Relaxed structures from a DFT study of Be on Ce's site in CeO2 (Fm-3m)

They can include metastable forms and reference structures, such as a clean host or a free molecule. Learned potentials proposed many of the starting structures, and made any amorphous part.

A periodic cell (BeCe19O40, charge -2), relaxed in r2SCAN with forces of up to 0.17 eV/Å left:
60
Lattice="-2.7188 5.4377 8.1565 8.1565 5.4377 2.7188 -8.1565 5.4377 -2.7188" pbc="T T T"
O -6.768 6.466 -1.647
O -4.064 6.837 -1.355
Ce -2.699 2.668 -0.004
Ce -5.46 5.394 -0.036
Ce -0.012 5.428 0.01
Ce -2.699 8.196 0.015
O -4.092 4.051 1.322
O -6.818 6.807 1.255
O -1.376 6.769 1.341
O 1.33 3.916 1.376
O -1.366 4.101 1.387
O 4.02 4.12 1.383
O 1.318 6.656 1.355
O -4.098 6.783 1.355
O 4.021 6.811 1.373
O -4.148 9.509 1.36
O -1.479 9.415 1.483
O 1.535 9.249 1.6
Ce -0.077 2.662 2.7
Ce -2.74 5.448 2.701
Ce 2.686 5.42 2.724
Ce -5.458 8.152 2.695
Ce -0.044 8.172 2.713
Ce -2.703 10.863 2.696
O -4.083 6.808 4.035
O -6.806 9.501 4.037
O 1.307 4.084 4.069
O -1.385 6.78 4.057
O 1.326 6.809 4.086
O 4.019 6.768 4.08
O -4.099 9.522 4.08
O -1.369 9.519 4.142
O -1.372 12.217 4.132
O -4.083 12.271 4.096
O -1.379 4.051 4.158
O 6.668 6.904 4.202
O 1.337 9.552 4.178
O -9.499 9.817 4.373
Ce -0.001 5.442 5.42
Ce -2.763 8.151 5.449
Ce 2.712 8.166 5.431
Ce -5.431 10.884 5.432
Ce -0.015 10.89 5.454
Ce -2.782 13.637 5.486
O -4.191 6.897 6.69
O -1.349 6.871 6.75
O 4.081 9.544 6.738
O 1.359 6.783 6.797
O -6.741 9.548 6.753
O -4.053 9.534 6.812
O 1.368 9.503 6.843
O -1.341 9.587 6.83
O -4.068 12.197 6.803
O 1.357 12.229 6.77
O -1.373 12.367 6.814
Be -1.627 5.753 7.845
Ce 0.019 8.175 8.167
Ce 2.737 10.891 8.191
Ce -0.023 13.618 8.196
O 3.945 9.397 9.385

A periodic cell (BeCe19O40), relaxed in r2SCAN with forces of up to 0.13 eV/Å left:
60
Lattice="-2.7188 5.4377 8.1565 8.1565 5.4377 2.7188 -8.1565 5.4377 -2.7188" pbc="T T T"
O -4.26 6.808 -1.353
Ce -2.68 2.726 0.013
Ce -5.364 5.325 0.042
Ce 0.012 5.453 0.019
Ce -2.683 8.221 0.036
Be -0.468 10.431 -0.004
O -6.791 6.788 1.095
O -1.186 9.725 1.256
O 1.394 3.875 1.374
O -4.057 4.069 1.401
O -1.337 4.212 1.366
O 1.335 6.677 1.389
O -4.053 6.789 1.361
O 4.025 6.789 1.361
O -1.361 6.928 1.43
O -4.021 9.511 1.378
O 1.561 9.337 1.548
Ce 2.73 5.444 2.741
Ce -5.411 8.176 2.697
Ce 0.054 8.189 2.745
Ce -2.665 10.938 2.721
Ce -0.101 2.78 2.767
Ce -2.703 5.5 2.751
O -4.059 6.83 4.038
O -9.33 9.35 3.981
O -1.34 9.561 4.034
O -1.374 4.125 4.057
O 1.355 4.081 4.114
O 1.386 6.8 4.092
O 4.061 6.776 4.077
O -4.056 9.537 4.086
O -6.712 9.554 4.104
O -4.065 12.261 4.099
O -1.334 6.834 4.225
O 1.383 9.524 4.185
O -1.336 12.281 4.184
O 6.685 7.006 4.256
Ce -2.765 8.197 5.45
Ce -5.42 10.902 5.444
Ce 0.005 10.881 5.438
Ce 0.018 5.391 5.48
Ce 2.746 8.155 5.473
Ce -2.693 13.655 5.507
O -4.221 6.998 6.686
O 1.375 12.267 6.703
O 1.334 6.833 6.8
O -6.685 9.533 6.807
O -1.31 9.453 6.776
O -4.012 9.633 6.805
O -4.144 12.346 6.835
O 1.375 9.543 6.854
O 4.085 9.55 6.861
O -1.383 12.162 6.855
O -1.48 6.657 7.003
Ce 0.066 8.21 8.128
Ce 2.767 10.935 8.191
Ce 0.016 13.596 8.168
O -1.991 6.153 8.277
O 1.444 9.526 9.534
O 4.257 9.714 9.626

A periodic cell (BeCe19O40, charge +2), relaxed in r2SCAN with forces of up to 0.14 eV/Å left:
60
Lattice="-2.7188 5.4377 8.1565 8.1565 5.4377 2.7188 -8.1565 5.4377 -2.7188" pbc="T T T"
O -7.548 5.938 -2.226
O -4.265 6.833 -1.351
Ce -2.647 2.729 -0.03
Ce -5.352 5.354 0.048
Ce 0.014 5.456 0.014
Ce -2.719 8.171 0.041
Be -0.629 10.25 0.14
O -6.793 6.788 1.1
O -1.332 4.138 1.345
O 1.42 9.544 1.335
O -1.312 9.569 1.349
O 1.417 3.947 1.366
O -4.052 4.079 1.406
O -4.049 6.787 1.355
O 1.369 6.788 1.373
O -4.062 9.527 1.352
O -1.34 6.845 1.459
Ce -0.075 2.783 2.746
Ce 2.758 5.481 2.723
Ce -5.418 8.182 2.675
Ce 0.026 8.172 2.747
Ce -2.693 10.928 2.712
Ce -2.701 5.475 2.754
O -9.318 9.385 3.935
O -1.351 4.121 4.027
O -4.058 6.853 4.015
O -1.341 9.577 4.04
O 1.359 4.084 4.087
O 1.418 6.789 4.066
O 4.133 6.811 4.076
O 6.858 6.862 4.075
O 1.389 9.496 4.088
O -6.702 9.576 4.085
O -4.055 9.572 4.058
O -4.109 12.275 4.099
O -1.365 12.296 4.103
O -1.319 6.84 4.309
Ce 0.068 5.374 5.42
Ce -2.786 8.265 5.383
Ce -5.446 10.929 5.438
Ce 0.012 10.896 5.399
Ce 2.755 8.164 5.453
Ce -2.703 13.655 5.501
O -4.122 7.016 6.662
O 1.359 12.3 6.684
O 1.253 6.866 6.783
O -1.302 9.381 6.766
O -6.736 9.533 6.812
O 1.425 9.613 6.792
O -4.033 9.662 6.779
O -1.379 12.145 6.812
O -4.145 12.342 6.842
O 4.115 9.558 6.883
O -1.534 6.489 7.604
Ce 0.179 8.345 8.143
Ce 0.026 13.62 8.115
Ce 2.818 10.976 8.184
O 1.482 9.571 9.514
O 1.36 12.254 9.489
O 4.241 9.687 9.694

A periodic cell (BeCe19O40, charge +2, atomic moments summing to 1.8 μB), relaxed in r2SCAN with forces of up to 0.27 eV/Å left:
60
Lattice="-2.7188 5.4377 8.1565 8.1565 5.4377 2.7188 -8.1565 5.4377 -2.7188" pbc="T T T"
O -4.291 6.834 -1.354
Ce -2.653 2.738 -0.013
Ce 0.018 5.456 0.015
Ce -5.354 5.323 0.061
Ce -2.726 8.151 0.05
Be -0.677 10.22 0.086
O 0.568 0.523 0.271
O -6.796 6.783 1.094
O -1.325 4.167 1.346
O -1.295 9.583 1.329
O 1.42 3.901 1.359
O -4.041 4.067 1.405
O 1.369 6.718 1.373
O -4.047 6.774 1.357
O -4.045 9.508 1.357
O -1.341 6.869 1.467
O 1.506 9.41 1.487
Ce 2.763 5.471 2.728
Ce -5.418 8.179 2.68
Ce -2.685 10.943 2.712
Ce -0.081 2.78 2.75
Ce -2.69 5.481 2.754
Ce 0.061 8.178 2.756
O -1.338 4.122 4.036
O -4.047 6.867 4.013
O -9.335 9.41 3.96
O -1.346 9.581 4.027
O 1.366 4.085 4.089
O 1.424 6.788 4.073
O 4.114 6.794 4.073
O -6.716 9.571 4.087
O -4.071 9.579 4.061
O -4.097 12.283 4.104
O -1.358 12.296 4.135
O 6.786 6.926 4.158
O 1.388 9.506 4.157
O -1.327 6.835 4.333
Ce 0.08 5.374 5.415
Ce -2.784 8.291 5.373
Ce -5.446 10.929 5.445
Ce 0.01 10.905 5.409
Ce 2.766 8.166 5.461
Ce -2.691 13.661 5.499
O -4.116 7.012 6.665
O 1.368 12.296 6.683
O 1.263 6.873 6.787
O -1.284 9.411 6.761
O -6.706 9.546 6.805
O 1.434 9.612 6.828
O -4.021 9.658 6.78
O -1.385 12.176 6.825
O -4.152 12.34 6.847
O 4.121 9.572 6.873
O -1.609 6.515 7.406
Ce 0.19 8.36 8.144
Ce 0.025 13.607 8.15
Ce 2.814 10.997 8.172
O 1.479 9.569 9.518
O 1.367 12.258 9.5
O 4.211 9.678 9.645

A periodic cell (BeCe19O40, charge +4, atomic moments summing to 1.8 μB), relaxed in r2SCAN with forces of up to 0.24 eV/Å left:
60
Lattice="-2.7188 5.4377 8.1565 8.1565 5.4377 2.7188 -8.1565 5.4377 -2.7188" pbc="T T T"
O -4.11 4.112 -1.356
O -4.327 6.844 -1.338
Ce -2.724 2.794 -0.113
Ce 0.012 5.449 0.01
Ce -5.393 5.355 0.054
Ce -2.722 8.115 0.085
Be -0.117 9.811 0.427
O 0.194 0.766 0.452
O -0.877 1.416 1.039
O -6.789 6.818 1.122
O -4.054 6.762 1.349
O 1.221 9.441 1.262
O 1.478 3.971 1.395
O -4.073 4.082 1.376
O -1.342 4.071 1.368
O 1.357 6.725 1.364
O -4.078 9.5 1.362
O -1.348 9.512 1.397
O -1.342 6.788 1.452
Ce -2.702 5.448 2.749
Ce 2.806 5.483 2.716
Ce -5.43 8.171 2.692
Ce -2.729 10.828 2.74
Ce 0.007 2.901 2.823
Ce 0.024 8.115 2.798
O -1.372 12.285 3.949
O -4.042 6.842 3.995
O -9.444 9.497 3.972
O -1.318 4.128 4.06
O 1.374 4.129 4.107
O 1.496 6.802 4.08
O 4.313 6.804 4.051
O -4.099 9.547 4.076
O 1.371 9.511 4.074
O -6.792 9.569 4.084
O -1.379 9.551 4.083
O -4.133 12.233 4.073
O -1.299 6.84 4.331
Ce 0.071 5.425 5.436
Ce 2.773 8.178 5.446
Ce -2.8 8.258 5.418
Ce -5.494 10.94 5.435
Ce -0.005 10.895 5.384
Ce -2.694 13.57 5.416
O -4.232 7.015 6.607
O 1.359 12.292 6.699
O 1.242 6.89 6.791
O -1.294 9.48 6.778
O 1.426 9.624 6.768
O -4.072 9.655 6.792
O -1.395 12.202 6.757
O -4.196 12.329 6.812
O 4.119 9.534 6.894
O -3.417 14.998 7.132
O -1.858 6.916 7.688
Ce 0.201 8.387 8.147
Ce 2.778 11.021 8.108
Ce -0.035 13.595 8.13
O 1.626 9.571 9.502
O 1.304 12.278 9.474

A periodic cell (BeCe19O40, charge -1, atomic moments summing to 0.8 μB), relaxed in r2SCAN:
60
Lattice="-2.7188 5.4377 8.1565 8.1565 5.4377 2.7188 -8.1565 5.4377 -2.7188" pbc="T T T"
O -6.772 6.457 -1.652
Ce -2.704 2.674 -0.006
Ce -5.463 5.386 -0.034
Ce -0.023 5.431 0.009
Ce -2.745 8.151 -0.049
O -6.828 6.796 1.249
O -4.094 4.051 1.343
O -4.113 6.769 1.339
O 1.323 3.905 1.352
O -1.366 4.119 1.395
O 4.013 4.099 1.381
O 1.316 6.632 1.371
O -1.395 6.849 1.365
O 4.02 6.798 1.384
O -4.064 9.489 1.382
O -1.383 9.517 1.387
O 1.515 9.233 1.602
Ce -0.065 2.662 2.696
Ce 2.702 5.401 2.727
Ce -2.74 5.455 2.711
Ce -5.449 8.149 2.695
Ce -2.745 10.944 2.742
Ce 0.033 8.116 2.757
O -4.073 6.824 4.026
O -6.816 9.488 4.039
O -1.395 9.497 4.043
O 1.347 4.07 4.056
O -1.36 6.765 4.071
O 1.353 6.796 4.091
O 4.022 6.769 4.097
O -4.117 9.547 4.092
O -1.382 12.224 4.144
O -4.09 12.291 4.11
O -1.366 4.048 4.172
O 6.668 6.883 4.203
O 1.327 9.532 4.183
O -9.506 9.813 4.374
Ce 0.009 5.428 5.425
Ce -2.765 8.158 5.437
Ce -5.442 10.873 5.435
Ce -0.016 10.89 5.444
Ce 2.715 8.177 5.455
Ce -2.768 13.661 5.51
O -4.207 6.912 6.675
O -1.359 6.868 6.744
O 1.353 6.779 6.795
O -6.752 9.536 6.759
O -4.057 9.538 6.823
O 1.362 9.505 6.839
O -1.353 9.592 6.786
O 4.086 9.559 6.777
O -4.084 12.201 6.808
O 1.354 12.223 6.762
O -6.802 12.259 6.787
O -1.378 12.368 6.826
Be -1.639 5.753 7.835
Ce 0.002 8.168 8.143
Ce 2.727 10.9 8.191
Ce -0.016 13.61 8.192
O 3.938 9.411 9.439

A periodic cell (BeCe19O40, charge +1, atomic moments summing to 0.9 μB), relaxed in r2SCAN with forces of up to 0.21 eV/Å left:
60
Lattice="-2.7188 5.4377 8.1565 8.1565 5.4377 2.7188 -8.1565 5.4377 -2.7188" pbc="T T T"
O -4.269 6.821 -1.357
Ce -2.667 2.72 -0.004
Ce -5.367 5.33 0.046
Ce 0.01 5.449 0.017
Ce -2.71 8.181 0.042
Be -0.578 10.3 0.05
O 0.652 0.617 0.244
O -6.798 6.784 1.096
O 4.047 6.805 1.35
O -1.25 9.635 1.289
O 1.401 3.892 1.367
O -4.055 4.062 1.398
O -1.342 4.18 1.352
O 1.348 6.704 1.376
O -4.055 6.781 1.359
O -4.043 9.507 1.368
O -1.358 6.886 1.458
O 1.518 9.398 1.49
Ce 2.739 5.458 2.733
Ce -5.418 8.173 2.693
Ce 0.054 8.185 2.74
Ce -2.676 10.937 2.71
Ce -0.098 2.772 2.757
Ce -2.712 5.486 2.755
O -1.364 4.123 4.041
O -4.061 6.844 4.028
O -9.337 9.369 3.968
O -1.35 9.564 4.025
O 1.356 4.079 4.106
O 1.398 6.785 4.074
O 4.087 6.781 4.075
O -6.717 9.569 4.09
O -4.058 9.555 4.075
O -4.093 12.271 4.097
O 6.752 6.947 4.183
O 1.379 9.505 4.157
O -1.356 12.282 4.153
O -1.331 6.83 4.295
Ce 0.043 5.374 5.444
Ce -2.784 8.238 5.404
Ce -5.438 10.912 5.438
Ce 0.008 10.887 5.414
Ce 2.749 8.159 5.459
Ce -2.7 13.654 5.502
O -4.178 7.002 6.673
O 1.364 12.285 6.692
O 1.29 6.855 6.784
O -1.3 9.416 6.757
O -6.701 9.538 6.806
O -4.018 9.645 6.788
O 1.409 9.587 6.833
O -1.386 12.153 6.834
O -4.152 12.338 6.841
O 4.101 9.555 6.867
O -1.529 6.593 7.296
Ce 0.141 8.297 8.143
Ce 2.791 10.959 8.188
Ce 0.014 13.608 8.155
O 1.457 9.552 9.529
O 4.234 9.686 9.644

A periodic cell (BeCe19O40, charge +3, atomic moments summing to 0.9 μB), relaxed in r2SCAN with forces of up to 0.21 eV/Å left:
60
Lattice="-2.7188 5.4377 8.1565 8.1565 5.4377 2.7188 -8.1565 5.4377 -2.7188" pbc="T T T"
O -4.102 4.096 -1.361
O -4.312 6.827 -1.351
Ce -2.71 2.763 -0.094
Ce -5.401 5.354 0.032
Ce 0.01 5.454 0.006
Ce -2.714 8.123 0.076
Be -0.105 9.97 0.427
O 0.322 0.862 0.616
O -0.946 1.462 1.083
O -6.78 6.808 1.133
O -4.053 6.764 1.331
O 1.23 9.476 1.259
O 1.47 3.979 1.385
O -4.083 4.077 1.375
O -1.345 4.103 1.363
O 1.341 6.739 1.361
O -1.353 6.815 1.443
O -4.071 9.494 1.362
O -1.342 9.558 1.39
Ce -2.706 5.442 2.741
Ce 2.791 5.472 2.718
Ce -5.423 8.166 2.691
Ce -2.713 10.823 2.74
Ce 0.003 2.847 2.77
Ce 0.016 8.126 2.778
O -1.324 4.099 4.034
O -4.041 6.821 3.99
O -9.445 9.502 3.964
O -1.366 12.265 3.969
O 1.372 4.109 4.098
O 1.475 6.792 4.078
O 4.288 6.796 4.064
O -4.083 9.526 4.087
O -1.368 9.531 4.084
O 1.373 9.503 4.059
O -6.784 9.559 4.082
O -4.122 12.225 4.071
O -1.31 6.817 4.319
Ce 0.058 5.404 5.426
Ce 2.767 8.165 5.442
Ce -5.479 10.922 5.427
Ce -0.001 10.884 5.386
Ce -2.692 13.579 5.414
Ce -2.79 8.214 5.463
O -4.278 7.006 6.588
O 1.36 12.283 6.708
O 1.249 6.869 6.782
O -1.294 9.508 6.768
O -4.065 9.638 6.804
O 1.416 9.6 6.761
O -1.399 12.214 6.757
O -4.191 12.332 6.805
O 4.109 9.52 6.898
O -3.408 15.036 7.139
O -1.798 6.986 7.658
Ce 0.162 8.343 8.14
Ce 2.753 11.002 8.105
Ce -0.045 13.602 8.132
O 1.623 9.556 9.51
O 1.276 12.261 9.485

A periodic cell (BeCe19O40, charge +4, atomic moments summing to 1.7 μB), relaxed in r2SCAN with forces of up to 0.15 eV/Å left:
60
Lattice="-2.7188 5.4377 8.1565 8.1565 5.4377 2.7188 -8.1565 5.4377 -2.7188" pbc="T T T"
O -4.283 4.094 -1.286
O -6.834 6.803 -1.27
O -4.051 6.834 -1.278
Ce 0.002 5.413 0.046
Ce -2.636 8.194 0.048
Ce -2.884 2.863 0.054
Ce -5.372 5.589 0.13
O -0.927 1.011 0.255
O 4.056 4.096 1.386
O -4.097 4.166 1.412
O 1.367 4.154 1.434
O -1.322 6.696 1.429
O 1.394 6.939 1.369
O -4.075 9.538 1.397
O -1.38 3.902 1.499
O -4.035 6.836 1.503
O -6.762 6.871 1.453
O -1.372 9.441 1.52
Ce -2.69 5.427 2.828
Ce 2.761 5.457 2.765
Ce -0.072 8.119 2.772
Ce -5.4 8.159 2.813
Ce -2.757 10.755 2.784
Ce 0.092 2.831 2.877
O 1.337 9.568 3.878
O -1.361 12.218 3.85
O 1.401 4.14 4.15
O 1.395 6.823 4.124
O 4.214 6.837 4.126
O -6.85 9.48 4.132
O -4.08 9.486 4.143
O -4.12 12.174 4.128
O -1.317 6.812 4.168
O -1.374 9.493 4.192
O -1.315 4.081 4.327
O -4.028 6.757 4.32
O -9.604 9.535 4.41
Ce 2.727 8.142 5.444
Ce 0.003 10.882 5.413
Ce -2.816 13.494 5.415
Ce 0.062 5.511 5.492
Ce -2.66 8.175 5.506
Ce -5.478 10.868 5.498
O 1.363 9.477 6.745
O -1.324 12.242 6.719
O 4.098 9.459 6.754
O 1.404 12.151 6.831
O 1.355 6.791 6.851
O -4.156 9.417 6.863
O -1.362 9.528 6.862
O -4.051 12.124 6.855
O -1.382 6.785 6.979
O -4.067 6.709 7.165
Ce 0.035 8.206 8.213
Ce 2.724 10.729 8.155
Ce 0.124 13.416 8.155
Be -1.993 6.161 8.304
O -1.676 15.387 8.384
O 3.982 9.334 9.381
O 1.435 12.225 9.535

A periodic cell (BeCe19O40, charge +3, atomic moments summing to 0.9 μB), relaxed in r2SCAN with forces of up to 0.21 eV/Å left:
60
Lattice="-2.7188 5.4377 8.1565 8.1565 5.4377 2.7188 -8.1565 5.4377 -2.7188" pbc="T T T"
O -4.22 4.093 -1.332
O -4.033 6.811 -1.34
O -6.689 6.934 -1.302
Ce -2.722 8.116 -0.05
Ce -5.477 5.527 0.023
Ce -0.013 5.46 -0.001
Ce -2.8 2.828 0.103
O -0.087 9.711 0.977
O -1.378 4.216 1.337
O 1.337 4.152 1.321
O -3.816 9.566 1.32
O -4.101 4.137 1.418
O 4.065 4.068 1.355
O -6.839 6.781 1.373
O -4.104 6.834 1.374
O 1.426 6.825 1.374
O -1.375 6.948 1.443
O 1.285 9.535 1.39
Ce -0.014 2.694 2.647
Ce 2.761 5.455 2.706
Ce -5.436 8.152 2.705
Ce -2.774 11.04 2.722
Ce -2.727 5.467 2.756
Ce 0.051 8.078 2.81
O -1.403 9.534 3.868
O -4.132 9.602 4.041
O -1.339 4.066 4.051
O 1.459 4.053 4.053
O 1.342 6.737 4.09
O -4.098 6.855 4.13
O 3.969 6.86 4.081
O -9.571 9.524 4.096
O -6.814 9.461 4.066
O 1.338 9.491 4.113
O -1.406 12.238 4.124
O -4.188 12.284 4.091
O 6.601 6.984 4.181
O -1.356 6.8 4.289
Ce -2.768 8.341 5.289
Ce 0.047 5.311 5.374
Ce -0.014 10.88 5.424
Ce -2.734 13.573 5.421
Ce 2.655 8.179 5.463
Ce -5.518 10.871 5.453
O -1.389 9.387 6.72
O 1.082 6.758 6.815
O -4.169 9.511 6.76
O 1.348 9.512 6.83
O 4.076 9.55 6.832
O -4.076 12.223 6.807
O -1.36 12.195 6.806
O 1.348 12.202 6.779
O -3.791 6.79 6.872
O -2.57 6.321 7.168
Be -2.716 15.532 7.561
Ce 2.686 10.826 8.131
Ce 0.021 13.544 8.128
Ce -0.011 8.199 8.251
O 1.519 12.241 9.501
O 4.108 9.541 9.582

A periodic cell (BeCe19O40, charge +2), relaxed in r2SCAN with forces of up to 0.17 eV/Å left:
60
Lattice="-2.7188 5.4377 8.1565 8.1565 5.4377 2.7188 -8.1565 5.4377 -2.7188" pbc="T T T"
O -6.7 6.957 -1.219
Ce -2.711 2.794 -0.038
Ce -5.451 5.46 -0.021
Ce -2.721 8.055 0.024
O -1.07 10.95 1.045
O -1.293 3.907 1.42
O -4.032 4.1 1.355
O 1.467 4.15 1.382
O -4.039 6.794 1.396
O -1.323 6.789 1.354
O 1.41 6.768 1.35
O -4.003 9.484 1.389
O -1.263 9.539 1.358
O -6.761 6.825 1.457
O 1.545 9.404 1.472
Ce -2.655 5.433 2.746
Ce 2.843 5.432 2.726
Ce 0.142 8.174 2.732
Ce 0.191 2.783 2.795
Ce -5.408 8.148 2.759
Ce -2.748 10.785 2.801
O -1.333 12.231 3.896
O -1.273 6.801 4.033
O 1.477 4.125 4.096
O -4.013 6.774 4.128
O 1.498 6.839 4.067
O 4.304 6.811 4.097
O -7.022 9.544 4.1
O -4.134 9.484 4.12
O -1.349 9.503 4.113
O 1.38 9.55 4.123
O -4.03 12.196 4.082
O -1.254 4.078 4.239
Ce -2.685 13.505 5.324
Ce 0.095 5.577 5.409
Ce 2.792 8.19 5.44
Ce 0.041 10.884 5.447
Ce -2.629 8.135 5.498
Ce -5.425 10.88 5.458
O -1.178 6.897 6.715
O -1.305 12.391 6.731
O 1.476 6.829 6.797
O -6.694 9.511 6.801
O -4.022 9.526 6.833
O 4.147 9.497 6.799
O -1.321 9.597 6.83
O 1.416 9.556 6.806
O -6.748 12.214 6.809
O -4.041 12.238 6.786
O -3.962 6.788 6.933
O 1.42 12.249 6.855
O -2.479 15.3 7.006
Ce 2.737 10.914 8.108
Ce 0.028 8.144 8.177
Ce -2.662 10.885 8.162
Ce 0.04 13.581 8.261
O 1.538 9.508 9.534
O 1.412 12.252 9.525
O 4.225 9.536 9.552
Be 4.874 11.063 10.412

A periodic cell (BeCe19O40, charge +1, atomic moments summing to 0.9 μB), relaxed in r2SCAN with forces of up to 0.13 eV/Å left:
60
Lattice="-2.7188 5.4377 8.1565 8.1565 5.4377 2.7188 -8.1565 5.4377 -2.7188" pbc="T T T"
O -4.117 4.052 -1.365
O -6.625 6.951 -1.222
Ce -2.657 2.668 0.041
Ce -5.376 5.541 0.001
Ce -2.709 8.156 -0.031
O 1.283 9.669 0.913
O -1.383 9.765 1.087
O 1.39 4.167 1.3
O -1.347 6.908 1.311
O -4.069 9.482 1.346
O -4.045 4.087 1.361
O -1.306 4.206 1.419
O -6.771 6.815 1.418
O -4.06 6.794 1.376
O 1.392 6.906 1.368
Ce -2.693 10.883 2.643
Ce 0.043 2.716 2.706
Ce -2.704 5.422 2.73
Ce 2.738 5.423 2.695
Ce -5.415 8.165 2.714
Ce -0.057 8.174 2.675
O 1.366 9.542 3.844
O 1.398 4.119 4.041
O -1.339 6.777 3.981
O 4.033 6.771 4.026
O -6.938 9.483 4.042
O -1.371 9.452 3.986
O -4.051 12.21 4.02
O 1.336 6.844 4.056
O -4.126 9.49 4.085
O -1.333 12.155 4.118
O -4.037 6.774 4.159
O -1.352 4.058 4.307
O 6.667 7.034 4.289
O -10.007 10.07 5.143
Ce -2.772 13.477 5.343
Ce 0.071 5.543 5.37
Ce 2.733 8.163 5.379
Ce -5.439 10.82 5.42
Ce 0.014 10.873 5.396
Ce -2.684 8.101 5.468
O -1.205 6.903 6.635
O 1.354 9.484 6.687
O 4.078 9.481 6.746
O -1.375 9.605 6.746
O -4.049 12.109 6.745
O 1.439 6.763 6.778
O -4.07 9.363 6.81
O -6.72 12.209 6.775
O 1.424 12.185 6.796
O -1.318 12.413 6.792
O -4.045 6.458 7.057
Ce -0.007 8.132 8.132
Ce 2.773 10.822 8.142
Ce -2.698 10.893 8.145
Ce 0.158 13.472 8.159
O 4.154 9.391 9.442
O 1.404 9.491 9.479
O 1.418 12.193 9.48
Be 4.572 10.519 10.561

A periodic cell (BeCe19O40), relaxed in r2SCAN with forces of up to 0.16 eV/Å left:
60
Lattice="-2.7188 5.4377 8.1565 8.1565 5.4377 2.7188 -8.1565 5.4377 -2.7188" pbc="T T T"
O -7.04 6.595 -1.37
O -4.157 6.843 -1.372
Ce -5.492 5.427 -0.05
Ce -2.696 8.195 -0.071
Ce -2.787 2.83 0.034
O 1.314 3.975 1.335
O -4.119 4.09 1.311
O 3.97 4.089 1.325
O -1.4 4.213 1.314
O 1.433 6.68 1.29
O -6.792 6.828 1.335
O -1.331 6.963 1.313
O -3.987 9.525 1.308
O -1.077 9.9 1.271
O -4.063 6.814 1.385
O 1.586 9.298 1.461
Ce 0.049 8.227 2.624
Ce -2.691 10.906 2.649
Ce -0.017 2.722 2.704
Ce 2.732 5.446 2.696
Ce -2.725 5.491 2.7
Ce -5.421 8.15 2.695
Be 7.849 5.902 3.427
O -9.374 9.338 3.904
O -1.383 4.095 3.992
O 1.357 6.801 4.021
O 6.715 6.95 4.018
O -6.73 9.488 4.045
O -4.052 9.529 4.015
O -1.373 9.523 4.01
O -1.367 12.243 4.04
O 1.386 4.084 4.055
O -1.361 6.81 4.053
O 4.032 6.816 4.056
O 1.324 9.548 4.095
O -4.139 12.248 4.055
O -4.101 6.81 4.201
Ce -2.679 8.199 5.339
Ce -0.025 5.352 5.389
Ce 2.669 8.131 5.404
Ce -5.447 10.861 5.392
Ce -0.014 10.877 5.403
Ce -2.733 13.606 5.429
O -4.072 9.352 6.739
O 4.067 9.536 6.689
O 1.339 12.182 6.748
O -1.556 6.685 6.807
O 1.204 6.763 6.765
O -1.35 9.449 6.755
O 1.341 9.458 6.799
O -6.736 9.578 6.752
O -4.111 12.124 6.786
O -1.401 12.152 6.761
O -2.943 6.43 7.196
Ce 2.67 10.747 8.072
Ce -2.715 10.858 8.115
Ce 0.01 13.588 8.101
Ce -0.07 8.105 8.174
O 3.894 9.357 9.325
O 1.613 12.24 9.492

A periodic cell (BeCe19O40, charge +2), relaxed in r2SCAN with forces of up to 0.18 eV/Å left:
60
Lattice="-2.7188 5.4377 8.1565 8.1565 5.4377 2.7188 -8.1565 5.4377 -2.7188" pbc="T T T"
O -4.223 4.093 -1.287
O -6.846 6.772 -1.263
O -4.058 6.835 -1.284
Ce -2.793 2.789 0.021
Ce 0.006 5.425 0.056
Ce -5.368 5.561 0.103
Ce -2.653 8.195 0.063
O -0.945 1.127 0.189
O -4.086 4.129 1.405
O 4.035 4.109 1.403
O 1.362 4.153 1.446
O -1.331 6.674 1.444
O 4.096 6.804 1.394
O 1.371 6.962 1.383
O -4.102 9.541 1.411
O -1.375 3.908 1.494
O -6.753 6.848 1.455
O -4.041 6.819 1.474
O -1.439 9.381 1.595
Ce -2.701 5.4 2.82
Ce 2.748 5.47 2.773
Ce -5.403 8.149 2.815
Ce -0.087 8.107 2.798
Ce -2.747 10.755 2.805
Ce 0.089 2.808 2.854
O 1.352 9.555 3.869
O -1.334 12.203 3.859
O 1.4 6.814 4.144
O 4.228 6.825 4.137
O -6.791 9.501 4.146
O -4.101 12.189 4.145
O 1.379 4.118 4.156
O -1.331 6.795 4.183
O -9.562 9.516 4.224
O -4.057 9.486 4.154
O -1.359 9.486 4.24
O -1.322 4.068 4.272
O -4.054 6.768 4.255
Ce 0.01 10.875 5.435
Ce 0.038 5.475 5.532
Ce 2.744 8.149 5.455
Ce -5.456 10.881 5.507
Ce -2.796 13.547 5.474
Ce -2.682 8.146 5.556
O -1.339 12.22 6.737
O 1.369 9.492 6.753
O 4.096 9.472 6.777
O 1.376 12.192 6.842
O 1.366 6.801 6.862
O -4.127 9.48 6.875
O -1.353 9.521 6.898
O -4.05 12.155 6.878
O -4.082 6.73 6.959
O -1.363 6.792 6.975
Ce 0.061 13.514 8.14
Ce 0.027 8.195 8.219
Ce 2.724 10.779 8.203
Be -2.053 6.103 8.283
O -1.574 15.375 8.33
O 3.947 9.339 9.411
